Formula & Symmetry & Functional & Remark & Result & experiment \\
\hline
monoclinic HfMo$_{2}$O$_{8}$ & C2/c & Boltzmann equation in r²SCAN & - & fraction of the phonon thermal conductivity carried by interband tunneling at 300 K (r2SCAN BTE) 16.62 %; r2SCAN Boltzmann-transport lattice thermal conductivity anisotropy (highest/lowest direction) at 300 K 1.54; lattice thermal conductivity along the least conductive direction at 300 K (BTE, r2SCAN) 1.95 W/m-K; ⟨Γ/ω⟩ (phonon BTE, r2SCAN, 300 K) 2.56 %; average κ$_{L}$ (r2SCAN, 300 K) 2.44 W/m-K & - \\
Sr6YSc(BO3)6 & R-3 & Boltzmann equation in r²SCAN & - & fraction of the phonon thermal conductivity carried by interband tunneling at 300 K (r2SCAN BTE) 26.88 %; r2SCAN Boltzmann-transport lattice thermal conductivity anisotropy (highest/lowest direction) at 300 K 1.18; lattice thermal conductivity along the least conductive direction at 300 K (r2SCAN) 1.50 W/m-K; ⟨Γ/ω⟩ (phonon BTE, r2SCAN, 300 K) 3.16 %; lattice thermal conductivity (κ$_{xx}$ + κ$_{yy}$ + κ$_{zz}$)/3 at 300 K (r2SCAN, BTE) 1.59 W/m-K & - \\
NdTbS$_{3}$ & Pnma & Boltzmann equation in r²SCAN & - & fraction of the phonon thermal conductivity carried by interband tunneling at 300 K (r2SCAN BTE) 7.55 %; r2SCAN Boltzmann-transport lattice thermal conductivity anisotropy (highest/lowest direction) at 300 K 2.25; lattice thermal conductivity along the least conductive direction at 300 K (BTE, r2SCAN) 1.82 W/m-K; ⟨Γ/ω⟩ (phonon BTE, r2SCAN, 300 K) 2.05 %; average κ$_{L}$ (r2SCAN, 300 K) 2.79 W/m-K & - \\
Mg$_{2}$HgF$_{6}$ & P$\bar{3}$1m & Boltzmann equation in r²SCAN & - & fraction of the phonon thermal conductivity carried by interband tunneling at 300 K (r2SCAN BTE) 8.19 %; r2SCAN Boltzmann-transport lattice thermal conductivity anisotropy (highest/lowest direction) at 300 K 1.28; lattice thermal conductivity along the least conductive direction at 300 K (BTE, r2SCAN) 3.80 W/m-K; ⟨Γ/ω⟩ (phonon BTE, r2SCAN, 300 K) 2.73 %; average κ$_{L}$ (r2SCAN, 300 K) 4.51 W/m-K & - \\
perovskite YCrO$_{3}$ & - & Boltzmann equation in r²SCAN & - & fraction of the phonon thermal conductivity carried by interband tunneling at 300 K (r2SCAN BTE) 3.91 %; mean relative phonon linewidth at 300 K (r2SCAN) 1.4 % & - \\
chalcopyrite CdGeAs$_{2}$ & - & Boltzmann equation in r²SCAN+rVV10 & - & fraction of the phonon thermal conductivity carried by interband tunneling at 300 K (r2SCAN BTE) 1.70 %; r2SCAN Boltzmann-transport lattice thermal conductivity anisotropy (highest/lowest direction) at 300 K 1.00; lattice thermal conductivity along the least conductive direction at 300 K (BTE, r2SCAN) 7.04 W/m-K; ⟨Γ/ω⟩ (phonon BTE, r2SCAN, 300 K) 1.33 %; average lattice thermal conductivity at 300 K (r2SCAN+rVV10) 7.05 W/m-K & thermal conductivity 4 W/(m K) (chalcopyrite) \\
Cu$_{4}$TiTe$_{4}$ & I$\bar{4}$2m & Boltzmann equation in r²SCAN & - & fraction of the phonon thermal conductivity carried by interband tunneling at 300 K (r2SCAN BTE) 2.15 %; r2SCAN Boltzmann-transport lattice thermal conductivity anisotropy (highest/lowest direction) at 300 K 1.17; lattice thermal conductivity along the least conductive direction at 300 K (BTE, r2SCAN) 3.40 W/m-K; ⟨Γ/ω⟩ (phonon BTE, r2SCAN, 300 K) 2.12 %; average κ$_{L}$ (r2SCAN, 300 K) 3.8 W/m-K & - \\
CuPt-ordered InGaP$_{2}$ & - & Boltzmann equation in r²SCAN & - & fraction of the phonon thermal conductivity carried by interband tunneling at 300 K (r2SCAN BTE) 0.19 %; r2SCAN Boltzmann-transport lattice thermal conductivity anisotropy (highest/lowest direction) at 300 K 1.08; lattice thermal conductivity along the least conductive direction at 300 K (BTE, r2SCAN) 42.45 W/m-K; ⟨Γ/ω⟩ (phonon BTE, r2SCAN, 300 K) 0.49 %; average κ$_{L}$ (r2SCAN, 300 K) 44.6 W/m-K & - \\
stannite Cu$_{2}$HgGeTe$_{4}$ & - & Boltzmann equation in r²SCAN & - & fraction of the phonon thermal conductivity carried by interband tunneling at 300 K (r2SCAN BTE) 2.62 %; ⟨Γ/ω⟩ (phonon BTE, r2SCAN, 300 K) 2.32 % & - \\
CaGa$_{2}$Te$_{4}$ & Cccm & Boltzmann equation in r²SCAN & - & fraction of the phonon thermal conductivity carried by interband tunneling at 300 K (r2SCAN BTE) 9.09 %; r2SCAN Boltzmann-transport lattice thermal conductivity anisotropy (highest/lowest direction) at 300 K 2.31; lattice thermal conductivity along the least conductive direction at 300 K (BTE, r2SCAN) 0.81 W/m-K; mean relative phonon linewidth at 300 K (r2SCAN) 3.1 %; average κ$_{L}$ (r2SCAN, 300 K) 1.18 W/m-K & - \\
ecandrewsite (ZnTiO$_{3}$) & - & Boltzmann equation in r²SCAN+rVV10 & - & fraction of the phonon thermal conductivity carried by interband tunneling at 300 K (r2SCAN BTE) 7.79 %; r2SCAN Boltzmann-transport lattice thermal conductivity anisotropy (highest/lowest direction) at 300 K 1.19; lattice thermal conductivity along the least conductive direction at 300 K (BTE, r2SCAN) 6.05 W/m-K; ⟨Γ/ω⟩ (phonon BTE, r2SCAN, 300 K) 2.93 %; average lattice thermal conductivity at 300 K (r2SCAN+rVV10) 6.8 W/m-K & - \\
wurtz-stannite Cu$_{2}$MgSiS$_{4}$ & - & Boltzmann equation in r²SCAN & - & fraction of the phonon thermal conductivity carried by interband tunneling at 300 K (r2SCAN BTE) 3.72 %; r2SCAN Boltzmann-transport lattice thermal conductivity anisotropy (highest/lowest direction) at 300 K 1.28; lattice thermal conductivity along the least conductive direction at 300 K (BTE, r2SCAN) 4.15 W/m-K; ⟨Γ/ω⟩ (phonon BTE, r2SCAN, 300 K) 2.71 %; lattice thermal conductivity (κ$_{xx}$ + κ$_{yy}$ + κ$_{zz}$)/3 at 300 K (r2SCAN, BTE) 4.80 W/m-K & - \\
SrSbBr & P21/m & Boltzmann equation in r²SCAN+rVV10 & - & fraction of the phonon thermal conductivity carried by interband tunneling at 300 K (r2SCAN BTE) 4.54 %; mean relative phonon linewidth at 300 K (dispersion-corrected r2SCAN) 1.5 % & - \\
LiInCr$_{4}$S$_{8}$ & F$\bar{4}$3m & Boltzmann equation in r²SCAN & - & fraction of the phonon thermal conductivity carried by interband tunneling at 300 K (r2SCAN BTE) 1.46 %; ⟨Γ/ω⟩ (phonon BTE, r2SCAN, 300 K) 0.49 % & - \\
MgCd$_{2}$ZnTe$_{4}$ & I$\bar{4}$ & Boltzmann equation in r²SCAN+rVV10 & - & fraction of the phonon thermal conductivity carried by interband tunneling at 300 K (r2SCAN BTE) 2.00 %; r2SCAN Boltzmann-transport lattice thermal conductivity anisotropy (highest/lowest direction) at 300 K 1.09; lattice thermal conductivity along the least conductive direction at 300 K (BTE, r2SCAN) 4.43 W/m-K; ⟨Γ/ω⟩ (phonon BTE, r2SCAN, 300 K) 1.50 %; lattice thermal conductivity (κ$_{xx}$ + κ$_{yy}$ + κ$_{zz}$)/3 at 300 K (r2SCAN, BTE) 4.71 W/m-K & - \\
Li$_{3}$Sb & P6$_{3}$/mmc & Boltzmann equation in r²SCAN+rVV10 & relaxed again to a volume 11% larger than its try's & fraction of the phonon thermal conductivity carried by interband tunneling at 300 K (r2SCAN BTE) 6.70 %; r2SCAN Boltzmann-transport lattice thermal conductivity anisotropy (highest/lowest direction) at 300 K 1.10; lattice thermal conductivity along the least conductive direction at 300 K (BTE, r2SCAN) 2.84 W/m-K; ⟨Γ/ω⟩ (phonon BTE, r2SCAN, 300 K) 6.86 %; lattice thermal conductivity (κ$_{xx}$ + κ$_{yy}$ + κ$_{zz}$)/3 at 300 K (r2SCAN, BTE) 3.04 W/m-K & Li3Sb (Fm-3m): thermal conductivity 2 W/(m K) (polycrystal, 98% dense, 300 K, less the electrons' part, laser flash with Dulong-Petit heat capacity) \\